Relaxed structures from a DFT study of Pt on Sb's site in Sb2Se3 (Pnma)

They can include metastable forms and reference structures, such as a clean host or a free molecule. Learned potentials proposed many of the starting structures, and made any amorphous part.

A periodic cell (PtSb23Se36, charge +3), relaxed in r2SCAN+rVV10:
60
Lattice="0 0 -11.609 0 -11.9659 0 -12.0115 0 0" pbc="T T T"
Sb -4.274 -8.97 -11.215
Sb -4.253 -4.964 -11.223
Sb -4.262 -0.976 -11.226
Se -11.144 -9.62 -10.857
Se -10.555 -5.042 -10.888
Se -10.636 -0.869 -10.614
Se -6.639 -4.971 -10.177
Se -6.614 -8.962 -10.106
Se -6.617 -0.985 -10.144
Sb -11.804 -2.978 -9.594
Sb -11.98 -6.992 -9.484
Se -3.382 -10.957 -9.429
Se -3.456 -6.96 -9.424
Se -3.434 -2.965 -9.43
Pt -11.619 -11.166 -9.028
Se -9.59 -7.097 -8.206
Se -9.53 -3.067 -8.094
Se -9.41 -11.035 -7.916
Sb -5.544 -10.928 -7.866
Sb -5.612 -6.954 -7.792
Sb -5.576 -2.93 -7.815
Se -0.5 -9.304 -7.547
Se -0.456 -0.884 -7.395
Se -0.714 -5.017 -7.32
Se -4.46 -8.937 -6.423
Sb -10.234 -5.09 -6.427
Se -4.456 -4.943 -6.428
Se -4.439 -0.951 -6.411
Sb -10.202 -9.007 -6.215
Sb -10.115 -1.147 -6.16
Sb -1.751 -10.97 -5.385
Se -7.635 -10.991 -5.278
Se -7.591 -6.984 -5.255
Sb -1.909 -6.801 -5.34
Se -7.563 -3.019 -5.232
Sb -1.822 -2.989 -5.126
Se -11.44 -6.991 -4.515
Se -11.36 -10.957 -4.312
Se -11.351 -2.965 -4.298
Sb -6.498 -8.989 -3.848
Sb -6.408 -5.013 -3.843
Sb -6.462 -1.016 -3.849
Se -2.521 -8.988 -3.554
Se -2.448 -4.956 -3.475
Se -2.425 -0.899 -3.402
Sb -0.217 -8.703 -2.375
Se -8.655 -8.967 -2.255
Se -8.578 -4.984 -2.247
Se -8.626 -0.98 -2.241
Sb -0.071 -1.012 -2.125
Sb -0.049 -4.934 -1.657
Se -5.411 -6.983 -1.561
Se -5.415 -2.959 -1.563
Se -5.444 -10.951 -1.546
Se -1.467 -6.899 -0.692
Se -1.389 -2.918 -0.651
Sb -7.805 -10.961 -0.464
Se -0.961 -10.556 -0.463
Sb -7.763 -6.949 -0.457
Sb -7.761 -3 -0.425

A periodic cell (PtSb23Se36, charge -1), relaxed in r2SCAN+rVV10 with forces of up to 0.19 eV/Å left:
60
Lattice="0 0 -11.609 0 -11.9659 0 -12.0115 0 0" pbc="T T T"
Sb -4.282 -8.942 -11.16
Sb -4.289 -0.963 -11.164
Sb -4.301 -4.95 -11.139
Se -10.441 -8.645 -11.018
Se -10.5 -1.339 -11.03
Se -10.583 -5.01 -10.906
Pt -10.884 -10.976 -10.44
Se -6.663 -8.961 -10.091
Se -6.675 -4.97 -10.055
Se -6.668 -0.971 -10.097
Sb -11.823 -6.972 -9.597
Sb -11.87 -3.051 -9.643
Se -3.491 -10.947 -9.364
Se -3.502 -6.965 -9.323
Se -3.505 -2.955 -9.327
Se -9.482 -10.967 -8.378
Se -9.621 -3.04 -8.087
Se -9.603 -6.937 -8.028
Sb -5.657 -10.922 -7.77
Sb -5.662 -6.931 -7.732
Sb -5.664 -2.938 -7.726
Se -0.721 -9.032 -7.306
Se -0.724 -0.935 -7.298
Se -0.723 -4.97 -7.153
Sb -10.288 -0.938 -6.524
Sb -10.313 -9.039 -6.442
Se -4.485 -8.937 -6.38
Se -4.49 -4.93 -6.385
Se -4.485 -0.933 -6.372
Sb -10.306 -4.989 -6.171
Sb -1.708 -7.029 -5.368
Sb -1.706 -2.909 -5.357
Se -7.59 -10.99 -5.158
Sb -1.725 -10.95 -5.18
Se -7.585 -3.001 -5.152
Se -7.577 -7.006 -5.147
Se -11.311 -7.043 -4.378
Se -11.336 -2.925 -4.339
Se -11.339 -10.959 -4.213
Sb -6.399 -9.005 -3.804
Sb -6.434 -4.999 -3.764
Sb -6.401 -1.006 -3.807
Se -2.503 -4.981 -3.569
Se -2.477 -9 -3.389
Se -2.471 -0.928 -3.372
Se -8.57 -8.961 -2.212
Se -8.603 -4.973 -2.209
Se -8.573 -0.983 -2.203
Sb -0.185 -8.859 -1.97
Sb -0.407 -4.969 -1.958
Sb -0.148 -1.054 -2.018
Se -5.421 -10.952 -1.46
Se -5.376 -6.946 -1.482
Se -5.387 -2.993 -1.482
Se -1.58 -6.942 -0.597
Se -1.561 -2.99 -0.626
Sb -7.842 -10.956 -0.379
Sb -7.764 -6.982 -0.403
Sb -7.775 -2.969 -0.397
Se -0.834 -10.957 -0.342

A periodic cell (PtSb23Se36, charge -3), relaxed in r2SCAN+rVV10 with forces of up to 0.20 eV/Å left:
60
Lattice="0 0 -11.609 0 -11.9659 0 -12.0115 0 0" pbc="T T T"
Sb -4.326 -9.058 -11.329
Sb -4.33 -0.907 -11.321
Se -10.365 -8.576 -11.209
Se -10.418 -1.443 -11.235
Sb -4.254 -4.979 -11.092
Pt -10.395 -10.995 -10.862
Se -10.607 -5.022 -10.88
Se -6.689 -8.97 -10.147
Se -6.645 -4.981 -10.058
Se -6.692 -0.997 -10.146
Sb -11.766 -7.029 -9.589
Sb -11.799 -3.006 -9.608
Se -3.523 -10.962 -9.431
Se -3.467 -2.97 -9.351
Se -3.47 -6.974 -9.346
Se -9.726 -10.972 -8.251
Se -9.59 -6.99 -8.007
Se -9.603 -3.005 -8.05
Sb -5.677 -10.926 -7.85
Sb -5.624 -6.936 -7.811
Sb -5.621 -2.956 -7.804
Se -0.736 -9.002 -7.219
Se -0.706 -4.982 -7.196
Se -0.738 -0.967 -7.221
Se -4.485 -8.967 -6.441
Se -4.501 -4.94 -6.386
Sb -10.299 -0.898 -6.392
Se -4.488 -0.917 -6.439
Sb -10.299 -9.123 -6.35
Sb -10.342 -5.012 -6.161
Sb -1.775 -10.964 -5.26
Sb -1.744 -7.047 -5.339
Sb -1.751 -2.896 -5.298
Se -7.567 -10.999 -5.16
Se -7.553 -7.049 -5.164
Se -7.553 -2.989 -5.175
Se -11.389 -10.966 -4.251
Se -11.397 -6.991 -4.251
Se -11.403 -2.992 -4.225
Sb -6.37 -9.03 -3.777
Sb -6.433 -5.015 -3.807
Sb -6.369 -1.011 -3.797
Se -2.525 -8.996 -3.454
Se -2.568 -4.973 -3.51
Se -2.509 -0.954 -3.432
Se -8.561 -8.962 -2.251
Se -8.636 -4.985 -2.273
Se -8.557 -1.016 -2.251
Sb -0.423 -4.966 -2.001
Sb -0.307 -8.933 -1.891
Sb -0.245 -0.983 -1.897
Se -5.124 -10.962 -1.579
Se -5.359 -3.01 -1.552
Se -5.353 -6.956 -1.546
Se -1.6 -6.964 -0.587
Se -1.577 -2.954 -0.602
Sb -7.768 -7.012 -0.474
Sb -7.772 -2.978 -0.479
Sb -8.011 -10.983 -0.308
Se -1.117 -10.96 -0.273

A periodic cell (PtSb23Se36, charge -2, atomic moments summing to 0.6 μB), relaxed in r2SCAN+rVV10 with forces of up to 0.12 eV/Å left:
60
Lattice="0 0 -11.609 0 -11.9659 0 -12.0115 0 0" pbc="T T T"
Sb -4.339 -9.027 -11.269
Sb -4.345 -0.93 -11.264
Se -10.374 -8.578 -11.12
Sb -4.291 -4.977 -11.133
Se -10.446 -1.413 -11.131
Se -10.61 -5.025 -10.902
Pt -10.567 -10.976 -10.654
Se -6.706 -8.964 -10.125
Se -6.672 -4.983 -10.063
Se -6.712 -0.998 -10.124
Sb -11.806 -7.004 -9.597
Sb -11.842 -3.029 -9.623
Se -3.507 -10.962 -9.42
Se -3.508 -6.985 -9.36
Se -3.508 -2.963 -9.366
Se -9.54 -10.973 -8.333
Se -9.615 -3.029 -8.09
Se -9.601 -6.967 -8.036
Sb -5.673 -10.927 -7.821
Sb -5.644 -6.936 -7.777
Sb -5.644 -2.959 -7.771
Se -0.722 -9.041 -7.285
Se -0.718 -0.946 -7.279
Se -0.716 -4.98 -7.191
Sb -10.286 -0.934 -6.46
Sb -10.3 -9.077 -6.412
Se -4.49 -8.955 -6.417
Se -4.498 -4.94 -6.385
Se -4.494 -0.932 -6.412
Sb -10.318 -5.006 -6.189
Sb -1.724 -7.051 -5.365
Sb -1.728 -2.903 -5.338
Se -7.59 -10.999 -5.172
Sb -1.735 -10.963 -5.242
Se -7.579 -7.036 -5.158
Se -7.584 -2.995 -5.168
Se -11.344 -7.018 -4.341
Se -11.364 -2.977 -4.307
Se -11.353 -10.968 -4.246
Sb -6.403 -9.022 -3.793
Sb -6.444 -5.012 -3.779
Sb -6.402 -1.013 -3.817
Se -2.525 -4.99 -3.556
Se -2.478 -9.016 -3.422
Se -2.468 -0.935 -3.401
Se -8.65 -4.985 -2.26
Se -8.585 -8.973 -2.229
Se -8.584 -0.996 -2.224
Sb -0.214 -8.875 -1.96
Sb -0.42 -4.981 -1.96
Sb -0.163 -1.057 -1.99
Se -5.35 -10.96 -1.495
Se -5.377 -6.958 -1.534
Se -5.393 -3.006 -1.529
Se -1.597 -6.965 -0.596
Se -1.567 -2.975 -0.624
Sb -7.787 -6.985 -0.448
Sb -7.8 -2.988 -0.446
Sb -7.986 -10.972 -0.316
Se -0.814 -10.966 -0.316

A periodic cell (PtSb23Se36, atomic moments summing to 0.7 μB), relaxed in r2SCAN+rVV10 with forces of up to 0.14 eV/Å left:
60
Lattice="0 0 -11.609 0 -11.9659 0 -12.0115 0 0" pbc="T T T"
Sb -4.263 -8.946 -11.143
Sb -4.284 -4.952 -11.129
Sb -4.266 -0.965 -11.144
Se -10.4 -8.629 -10.978
Se -10.468 -1.296 -10.994
Se -10.59 -4.987 -10.898
Pt -10.879 -10.921 -10.422
Se -6.639 -8.959 -10.079
Se -6.66 -4.966 -10.053
Se -6.644 -0.967 -10.082
Sb -11.955 -6.936 -9.727
Sb -11.912 -3.018 -9.693
Se -3.466 -10.943 -9.349
Se -3.489 -6.962 -9.312
Se -3.491 -2.956 -9.314
Se -9.506 -10.986 -8.355
Se -9.637 -6.97 -8.118
Se -9.632 -3.055 -8.09
Sb -5.636 -10.922 -7.762
Sb -5.659 -6.931 -7.72
Sb -5.652 -2.94 -7.714
Se -0.743 -9.017 -7.284
Se -0.729 -0.929 -7.267
Se -0.778 -4.982 -7.18
Sb -10.303 -9.031 -6.502
Sb -10.294 -0.988 -6.488
Se -4.479 -8.93 -6.366
Se -4.484 -4.935 -6.368
Se -4.477 -0.936 -6.355
Sb -10.354 -4.992 -6.255
Sb -1.718 -7.017 -5.375
Sb -1.728 -2.914 -5.336
Se -7.596 -10.99 -5.169
Sb -1.72 -10.966 -5.216
Se -7.582 -6.999 -5.161
Se -7.582 -3.004 -5.156
Se -11.305 -2.956 -4.377
Se -11.333 -7.026 -4.329
Se -11.339 -10.938 -4.184
Sb -6.415 -8.998 -3.825
Sb -6.421 -4.999 -3.774
Sb -6.4 -1.003 -3.815
Se -2.499 -4.966 -3.545
Se -2.479 -9.013 -3.383
Se -2.436 -0.948 -3.371
Se -8.563 -8.956 -2.201
Se -8.581 -4.972 -2.196
Se -8.561 -0.98 -2.199
Sb -0.177 -8.923 -2.118
Sb -0.378 -4.973 -1.978
Sb -0.129 -1.071 -1.988
Se -5.38 -10.947 -1.467
Se -5.353 -6.943 -1.486
Se -5.367 -2.987 -1.481
Se -1.541 -6.949 -0.632
Se -1.543 -2.982 -0.609
Sb -7.779 -10.959 -0.399
Sb -7.722 -6.97 -0.406
Sb -7.743 -2.965 -0.399
Se -0.804 -10.954 -0.344

A periodic cell (PtSb23Se36, charge +2, atomic moments summing to 0.7 μB), relaxed in r2SCAN+rVV10 with forces of up to 0.11 eV/Å left:
60
Lattice="0 0 -11.609 0 -11.9659 0 -12.0115 0 0" pbc="T T T"
Sb -4.259 -4.96 -11.185
Sb -4.259 -8.953 -11.128
Sb -4.255 -0.971 -11.132
Se -11.385 -9.719 -10.952
Se -10.586 -5.012 -10.941
Se -10.728 -0.878 -10.721
Se -6.624 -4.963 -10.09
Se -6.627 -0.971 -10.086
Se -6.609 -8.96 -10.046
Sb -11.857 -2.997 -9.689
Sb -11.995 -6.963 -9.525
Se -3.415 -10.952 -9.352
Se -3.446 -6.96 -9.358
Se -3.437 -2.95 -9.358
Pt -11.726 -11.198 -9.084
Se -9.591 -7.109 -8.3
Se -9.545 -3.033 -8.175
Se -9.345 -11.012 -8.057
Sb -5.595 -10.93 -7.777
Sb -5.627 -6.947 -7.749
Sb -5.586 -2.93 -7.75
Se -0.501 -9.32 -7.584
Se -0.692 -5.05 -7.407
Se -0.462 -0.897 -7.367
Sb -10.229 -5.026 -6.477
Sb -10.143 -9.053 -6.369
Se -4.469 -8.93 -6.382
Se -4.458 -4.939 -6.39
Se -4.433 -0.945 -6.355
Sb -10.076 -1.089 -6.264
Sb -1.684 -11.008 -5.428
Sb -1.876 -6.818 -5.356
Se -7.556 -10.992 -5.169
Se -7.598 -6.992 -5.215
Se -7.564 -3.012 -5.184
Sb -1.743 -2.965 -5.167
Se -11.42 -6.994 -4.533
Se -11.267 -3.022 -4.44
Se -11.312 -10.947 -4.325
Sb -6.457 -8.983 -3.794
Sb -6.414 -5.015 -3.828
Sb -6.399 -1.013 -3.791
Se -2.481 -8.951 -3.62
Se -2.441 -4.936 -3.511
Se -2.366 -0.928 -3.44
Sb -0.163 -8.723 -2.474
Se -8.616 -8.945 -2.2
Se -8.564 -4.984 -2.205
Se -8.58 -0.988 -2.194
Sb -0.09 -0.939 -1.909
Sb -0.129 -4.921 -1.765
Se -5.429 -10.943 -1.499
Se -5.389 -6.958 -1.463
Se -5.389 -2.977 -1.475
Se -1.168 -10.642 -0.654
Se -1.468 -6.898 -0.75
Se -1.48 -2.929 -0.662
Sb -7.79 -10.971 -0.416
Sb -7.752 -6.945 -0.393
Sb -7.752 -2.997 -0.382

A periodic cell (PtSb23Se36, charge +1), relaxed in r2SCAN+rVV10:
60
Lattice="0 0 -11.609 0 -11.9659 0 -12.0115 0 0" pbc="T T T"
Sb -4.163 -8.977 -11.28
Sb -4.315 -4.972 -11.171
Sb -4.171 -0.98 -11.245
Se -10.439 -9.019 -10.967
Se -10.491 -5.021 -10.98
Se -10.464 -1.029 -10.963
Se -6.706 -9.204 -10.452
Se -6.702 -0.756 -10.419
Se -6.687 -5.008 -10.094
Sb -11.654 -10.994 -9.61
Sb -11.658 -7.024 -9.647
Sb -11.679 -3.012 -9.636
Se -3.47 -10.956 -9.406
Se -3.568 -7.05 -9.381
Se -3.603 -2.937 -9.359
Se -9.499 -10.977 -8.031
Se -9.513 -6.983 -8.042
Se -9.528 -3.005 -8.045
Sb -5.639 -10.948 -7.787
Sb -5.71 -6.992 -7.796
Sb -5.752 -2.973 -7.751
Se -0.648 -8.962 -7.277
Se -0.668 -4.977 -7.275
Se -0.652 -0.994 -7.282
Se -4.576 -4.976 -6.487
Se -4.475 -0.981 -6.46
Se -4.466 -8.948 -6.436
Sb -10.275 -8.982 -6.238
Sb -10.292 -4.996 -6.247
Sb -10.279 -1.01 -6.234
Sb -1.727 -10.946 -5.375
Sb -1.759 -6.955 -5.351
Sb -1.756 -2.972 -5.348
Se -7.49 -10.999 -5.176
Se -7.602 -7.076 -5.06
Se -7.603 -2.936 -5.086
Se -11.371 -10.965 -4.306
Se -11.397 -6.963 -4.301
Se -11.39 -2.995 -4.303
Sb -6.276 -9.021 -3.833
Sb -6.282 -1.001 -3.838
Sb -6.46 -5.009 -3.733
Se -2.493 -8.965 -3.541
Se -2.552 -4.964 -3.547
Se -2.501 -0.961 -3.539
Se -8.615 -4.965 -2.233
Se -8.345 -9.265 -2.054
Sb -0.324 -8.928 -1.993
Sb -0.381 -4.948 -1.981
Sb -0.335 -0.962 -1.975
Se -8.356 -0.745 -2.039
Se -5.253 -10.987 -1.532
Se -5.378 -6.952 -1.508
Se -5.378 -3.025 -1.479
Se -1.497 -10.913 -0.618
Se -1.541 -6.952 -0.619
Se -1.557 -2.931 -0.62
Pt -7.434 -10.98 -0.474
Sb -7.765 -7.042 -0.43
Sb -7.769 -2.951 -0.414

A periodic cell (PtSb23Se36, charge -1), relaxed in r2SCAN+rVV10:
60
Lattice="0 0 -11.609 0 -11.9659 0 -12.0115 0 0" pbc="T T T"
Sb -4.305 -9.056 -11.49
Sb -4.298 -0.881 -11.47
Sb -4.282 -4.958 -11.033
Se -10.424 -8.991 -10.912
Se -10.507 -5.039 -10.913
Se -10.449 -1.103 -10.896
Se -6.771 -9.222 -10.505
Se -6.759 -0.709 -10.491
Se -6.681 -4.991 -10.031
Sb -11.603 -11.015 -9.599
Sb -11.701 -7.042 -9.6
Sb -11.73 -3.036 -9.592
Se -3.509 -10.943 -9.525
Se -3.54 -7.021 -9.381
Se -3.59 -2.906 -9.372
Se -9.444 -10.996 -8.009
Se -9.515 -7.015 -8.021
Se -9.537 -3.018 -8.027
Sb -5.561 -10.935 -7.808
Sb -5.627 -6.975 -7.778
Sb -5.686 -2.945 -7.741
Se -0.628 -9.002 -7.233
Se -0.617 -5.005 -7.242
Se -0.632 -0.994 -7.247
Se -4.41 -8.965 -6.427
Se -4.562 -4.945 -6.416
Se -4.429 -0.941 -6.435
Sb -10.235 -9.008 -6.216
Sb -10.238 -5.025 -6.209
Sb -10.242 -1.043 -6.221
Sb -1.713 -10.967 -5.31
Sb -1.717 -6.983 -5.33
Sb -1.714 -2.994 -5.342
Se -7.5 -10.976 -5.133
Se -7.591 -7.072 -5.085
Se -7.608 -2.89 -5.097
Se -11.347 -6.983 -4.288
Se -11.343 -3.019 -4.297
Se -11.35 -10.981 -4.241
Sb -6.542 -4.993 -3.761
Sb -6.358 -9.046 -3.673
Sb -6.374 -0.942 -3.685
Se -2.435 -8.943 -3.515
Se -2.508 -4.984 -3.527
Se -2.429 -1.036 -3.519
Se -8.676 -4.951 -2.239
Se -8.468 -9.234 -2.026
Sb -0.261 -8.934 -1.957
Sb -0.26 -1.004 -1.955
Se -8.476 -0.734 -2.006
Se -4.745 -10.942 -1.853
Sb -0.353 -4.971 -1.934
Se -5.437 -6.923 -1.541
Se -5.423 -3.022 -1.515
Se -1.356 -10.95 -0.559
Se -1.532 -6.963 -0.598
Se -1.541 -2.959 -0.598
Pt -7.637 -10.963 -0.448
Sb -7.797 -7.053 -0.421
Sb -7.787 -2.906 -0.408

A periodic cell (PtSb23Se36, atomic moments summing to 0.7 μB), relaxed in r2SCAN+rVV10 with forces of up to 0.13 eV/Å left:
60
Lattice="0 0 -11.609 0 -11.9659 0 -12.0115 0 0" pbc="T T T"
Sb -4.194 -8.987 -11.349
Sb -4.198 -0.927 -11.332
Sb -4.297 -4.946 -11.122
Se -10.43 -9.02 -10.933
Se -10.495 -5.048 -10.943
Se -10.46 -1.085 -10.923
Se -6.708 -9.187 -10.466
Se -6.704 -0.726 -10.452
Se -6.675 -4.984 -10.068
Sb -11.627 -11.019 -9.589
Sb -11.681 -7.052 -9.624
Sb -11.706 -3.042 -9.614
Se -3.473 -10.937 -9.449
Se -3.554 -7.023 -9.388
Se -3.593 -2.906 -9.37
Se -9.475 -11.002 -8.01
Se -9.523 -7.01 -8.021
Se -9.538 -3.037 -8.022
Sb -5.6 -10.926 -7.794
Sb -5.671 -6.968 -7.794
Sb -5.72 -2.944 -7.753
Se -0.65 -1.007 -7.257
Se -0.644 -9.005 -7.243
Se -0.664 -5.011 -7.231
Se -4.562 -4.944 -6.465
Se -4.448 -0.95 -6.455
Se -4.435 -8.939 -6.44
Sb -10.263 -9.012 -6.218
Sb -10.279 -5.033 -6.217
Sb -10.27 -1.051 -6.222
Sb -1.725 -10.976 -5.321
Sb -1.746 -6.99 -5.322
Sb -1.74 -2.998 -5.329
Se -7.489 -10.974 -5.165
Se -7.594 -7.055 -5.079
Se -7.599 -2.903 -5.097
Se -11.36 -10.991 -4.263
Se -11.378 -6.996 -4.278
Se -11.372 -3.019 -4.287
Sb -6.312 -9.006 -3.775
Sb -6.316 -0.968 -3.782
Sb -6.486 -4.986 -3.742
Se -2.47 -8.984 -3.503
Se -2.525 -4.989 -3.524
Se -2.473 -1.008 -3.505
Se -8.63 -4.946 -2.237
Se -8.389 -9.228 -2.051
Sb -0.289 -8.954 -1.966
Sb -0.298 -0.995 -1.954
Se -8.393 -0.723 -2.033
Sb -0.353 -4.974 -1.948
Se -5.08 -10.95 -1.629
Se -5.389 -6.921 -1.523
Se -5.382 -3.008 -1.504
Se -1.439 -10.948 -0.582
Se -1.528 -6.971 -0.605
Se -1.538 -2.966 -0.597
Pt -7.441 -10.952 -0.496
Sb -7.763 -7.036 -0.427
Sb -7.759 -2.901 -0.417

A periodic cell (PtSb23Se36, charge +2, atomic moments summing to 0.7 μB), relaxed in r2SCAN+rVV10 with forces of up to 0.10 eV/Å left:
60
Lattice="0 0 -11.609 0 -11.9659 0 -12.0115 0 0" pbc="T T T"
Sb -4.319 -8.973 -11.195
Sb -4.308 -0.957 -11.174
Sb -4.269 -4.958 -11.145
Se -10.483 -5.05 -10.997
Se -10.724 -0.775 -10.759
Se -10.629 -9.285 -10.728
Se -6.676 -8.954 -10.095
Se -6.662 -4.986 -10.127
Se -6.667 -0.993 -10.08
Sb -11.67 -7.096 -9.553
Sb -11.705 -2.977 -9.551
Se -3.451 -10.949 -9.391
Se -3.46 -6.973 -9.382
Se -3.451 -2.984 -9.375
Pt -11.478 -11.011 -9.147
Se -9.462 -7 -8.061
Se -9.485 -3.049 -8.081
Se -9.355 -11.008 -7.932
Sb -5.614 -10.936 -7.826
Sb -5.606 -6.967 -7.786
Sb -5.618 -2.949 -7.784
Se -0.405 -9.244 -7.564
Se -0.423 -0.8 -7.592
Se -0.648 -5.029 -7.288
Se -4.469 -8.959 -6.404
Se -4.468 -4.949 -6.415
Se -4.47 -0.946 -6.426
Sb -10.255 -5.035 -6.273
Sb -10.145 -8.981 -6.179
Sb -10.165 -1.085 -6.193
Sb -1.718 -10.996 -5.373
Sb -1.738 -6.945 -5.311
Sb -1.781 -3.12 -5.303
Se -7.624 -11.011 -5.214
Se -7.563 -7.004 -5.172
Se -7.556 -3.023 -5.194
Se -11.334 -7.064 -4.389
Se -11.373 -2.983 -4.376
Se -11.339 -11.017 -4.344
Sb -6.449 -9.001 -3.799
Sb -6.365 -5.011 -3.815
Sb -6.446 -1.028 -3.811
Se -2.466 -9.018 -3.567
Se -2.443 -5.035 -3.553
Se -2.505 -1.021 -3.579
Se -8.56 -4.976 -2.254
Se -8.631 -8.996 -2.226
Se -8.623 -0.998 -2.23
Sb -0.341 -1.001 -2.031
Sb -0.331 -9.049 -1.932
Sb -0.139 -5.023 -1.768
Se -5.45 -10.974 -1.464
Se -5.418 -7 -1.544
Se -5.413 -2.98 -1.522
Se -1.61 -11.015 -0.699
Se -1.521 -6.994 -0.655
Se -1.498 -3.026 -0.679
Sb -7.843 -10.982 -0.412
Sb -7.783 -6.968 -0.442
Sb -7.781 -3.01 -0.434

A periodic cell (PtSb23Se36, charge +1), relaxed in r2SCAN+rVV10 with forces of up to 0.12 eV/Å left:
60
Lattice="0 0 -11.609 0 -11.9659 0 -12.0115 0 0" pbc="T T T"
Sb -4.322 -8.973 -11.18
Sb -4.304 -4.969 -11.177
Sb -4.315 -0.972 -11.179
Se -10.421 -5.047 -11.076
Se -10.5 -9.055 -10.861
Se -10.5 -0.935 -10.909
Se -6.681 -4.994 -10.153
Se -6.692 -8.966 -10.125
Se -6.689 -1.008 -10.133
Pt -11.516 -10.989 -9.584
Sb -11.719 -7.01 -9.554
Sb -11.7 -2.965 -9.585
Se -3.559 -10.959 -9.361
Se -3.486 -6.983 -9.389
Se -3.481 -2.986 -9.396
Se -9.461 -10.991 -8.196
Se -9.525 -6.903 -8.071
Se -9.52 -3.111 -8.099
Se -0.487 -9.278 -7.897
Se -0.482 -0.735 -7.948
Sb -5.702 -10.944 -7.775
Sb -5.641 -6.959 -7.78
Sb -5.642 -2.956 -7.775
Se -0.762 -4.972 -7.126
Sb -10.281 -9.061 -6.395
Se -4.503 -8.956 -6.408
Se -4.467 -4.95 -6.428
Sb -10.266 -0.977 -6.435
Se -4.483 -0.952 -6.422
Sb -10.323 -5.03 -6.186
Se -7.651 -11.017 -5.221
Se -7.586 -7.008 -5.222
Sb -1.79 -6.969 -5.172
Se -7.575 -3.024 -5.233
Sb -1.777 -3.06 -5.143
Sb -1.889 -10.967 -5.038
Se -11.371 -11.005 -4.497
Se -11.351 -7.13 -4.404
Se -11.365 -2.884 -4.312
Sb -6.383 -5.016 -3.864
Sb -6.448 -1.025 -3.856
Sb -6.461 -9.006 -3.847
Se -2.458 -5.018 -3.468
Se -2.479 -9.067 -3.294
Se -2.515 -0.884 -3.269
Se -8.637 -8.987 -2.269
Se -8.561 -4.989 -2.3
Se -8.616 -1.009 -2.265
Sb -0.02 -5.01 -1.755
Sb -0.181 -0.976 -1.773
Sb -0.15 -9.03 -1.649
Se -5.402 -7 -1.567
Se -5.432 -10.975 -1.522
Se -5.404 -2.99 -1.544
Se -1.479 -6.963 -0.65
Se -1.466 -3.026 -0.693
Sb -7.8 -10.987 -0.459
Sb -7.778 -6.974 -0.487
Sb -7.783 -3.018 -0.47
Se -1.251 -10.961 -0.03

A periodic cell (PtSb23Se36, charge +1), relaxed in r2SCAN+rVV10 with forces of up to 0.22 eV/Å left:
60
Lattice="0 0 -11.609 0 -11.9659 0 -12.0115 0 0" pbc="T T T"
Sb -4.307 -8.938 -11.243
Sb -4.278 -4.925 -11.188
Sb -4.308 -0.92 -11.247
Se -10.471 -5.007 -11.048
Se -10.603 -9.196 -10.805
Se -10.637 -0.759 -10.831
Se -6.668 -8.924 -10.158
Se -6.673 -4.952 -10.18
Se -6.671 -0.966 -10.16
Sb -11.668 -7.056 -9.59
Sb -11.676 -2.903 -9.582
Se -3.471 -10.922 -9.444
Se -3.471 -6.93 -9.43
Se -3.46 -2.949 -9.429
Pt -11.485 -10.963 -9.253
Se -9.469 -6.948 -8.099
Se -9.463 -3.027 -8.119
Se -9.362 -10.96 -8.023
Sb -5.619 -10.897 -7.859
Sb -5.618 -6.924 -7.839
Sb -5.611 -2.905 -7.834
Se -0.419 -9.206 -7.656
Se -0.417 -0.747 -7.691
Se -0.638 -4.967 -7.325
Se -4.463 -8.921 -6.472
Se -4.472 -4.915 -6.478
Se -4.455 -0.911 -6.479
Sb -10.253 -4.997 -6.282
Sb -10.163 -1.045 -6.274
Sb -10.173 -8.959 -6.239
Sb -1.768 -6.854 -5.385
Se -7.595 -10.975 -5.27
Sb -1.756 -10.93 -5.331
Sb -1.77 -3.017 -5.321
Se -7.541 -6.97 -5.234
Se -7.537 -2.977 -5.243
Se -11.365 -7.029 -4.461
Se -11.351 -10.966 -4.391
Se -11.358 -2.908 -4.43
Sb -6.359 -4.978 -3.854
Sb -6.443 -8.964 -3.844
Sb -6.439 -0.992 -3.842
Se -2.496 -8.942 -3.591
Se -2.443 -4.953 -3.614
Se -2.5 -0.965 -3.555
Se -8.619 -8.96 -2.285
Se -8.553 -4.95 -2.317
Se -8.608 -0.95 -2.277
Sb -0.358 -8.992 -1.939
Sb -0.332 -0.916 -1.933
Sb -0.113 -4.952 -1.753
Se -5.423 -6.959 -1.604
Se -5.426 -2.941 -1.581
Se -5.432 -10.931 -1.515
Se -1.545 -6.918 -0.701
Se -1.52 -2.975 -0.682
Se -1.596 -10.938 -0.626
Sb -7.792 -6.94 -0.502
Sb -7.793 -2.971 -0.482
Sb -7.825 -10.936 -0.441
